| crystal | space group | case | functional | remark | result | expt. |
|---|---|---|---|---|---|---|
| As3Ga3In4Sb4 | Cm, monoclinic | under 1.5 GPa pressure | PBEsol | - | computed Eg 0.00 eV | - |
| BeZn3Te4 | Cm | Cm order with 46% unlike pairs | MACE-MPA-0 (machine-learned potential) | - | cell volume per atom 28.0 Å³/atom | - |
| AsGa2N | P-4m2, tetragonal | - | PBE+D3(BJ) | - | cell volume per atom 17.0 Å³/atom | - |
| Pd2Sn2TiZr | P-4m2, tetragonal | under 6 GPa pressure | PET-MAD-S 1.6 (machine-learned potential) | - | frequency of the lowest Γ-point optical mode (negative values denote imaginary frequencies) 102.7 cm⁻¹ | - |
| Ga5InN6 | P31m, trigonal | +2% (10-10) biaxial strain, out-of-plane dimension fixed | PBEsol | - | average nearest-neighbor distance 1.983 Å; minimum first-shell distance around Ga 1.946 Å; d_max from Ga to its first coordination shell 2.004 Å | - |
| Fe2Ni5 | C2/m, monoclinic | +3% (001) biaxial strain | SevenNet-l3i5 (machine-learned potential) | - | strain energy per atom 9.469 meV atom⁻¹; average in-plane normal stress (+ tensile, − compressive) 4.322 GPa | - |
| Cd3Na | Pm-3m, cubic | - | PET-MAD-S 1.6 (machine-learned potential) | - | frequency of the lowest Γ-point optical mode (negative values denote imaginary frequencies) 66.89 cm⁻¹ | - |
| CdZnTe2 | P3m1 | - | PET-OMat-S+D3(BJ) (machine-learned potential) | - | cell volume per atom 31.4 Å³/atom | - |
| CoLu4Sn8 | Pmm2, orthorhombic | +0.5% (001) biaxial strain | r2SCAN | - | d_max from Sn to its first coordination shell 3.713 Å; lattice strain perpendicular to the (001) planes -0.496 % | - |
| Co2Fe5Ni3 | P4/mmm, tetragonal | - | rev-vdW-DF2 | doubtful: it includes the strain energy of another functional's geometry | formation energy from the elements 0.00 eV/atom | - |
| MoSeTe | P-6m2, hexagonal | - | LDA | - | frequency of the lowest Γ-point optical mode (negative values denote imaginary frequencies) 29.97 cm⁻¹ | - |
| AlCu | R-3m, rhombohedral | - | PBE | - | cell volume per atom 13.8 Å³/atom | AlCu (C2/m): volume 14.03 Å³/atom (diffraction) |
| rutile-type iridium(IV) oxide | - | under 2 GPa pressure | PBEsol | - | a 4.472 Å; c-axis lattice parameter 3.161 Å; ρ_calc 11.78 g/cm3; average nearest-neighbor distance 1.954 Å; minimum first-shell distance around Ir 1.954 Å; d_max from Ir to its first coordination shell 1.990 Å | IrO2 (P42/mnm) at ambient pressure: a = 4.517, c = 3.159 Å (powder, from Ir-Ir distances fitted to Ir L3-edge EXAFS); IrO2 (tetragonal, P42/mnm) at ambient pressure: density 11.72 g/cm³ |
| Cu5S4Te | Cm, monoclinic | - | PBE | - | formation energy from the elements -0.19 eV/atom | - |
| CoF4Fe | Cmmm, orthorhombic | uniaxially strained by -0.8% along [010] | SevenNet-0 (machine-learned potential) | - | strain energy per atom 0.233 meV atom⁻¹; applied uniaxial stress (σ > 0 for tension) -0.745 GPa | - |
| D022 tantalum trialuminide | - | - | PBEsol | - | basal-plane ρλ 56.13 10⁻¹⁶ Ω m²; ρλ product along [001] 40.67 10⁻¹⁶ Ω m² | - |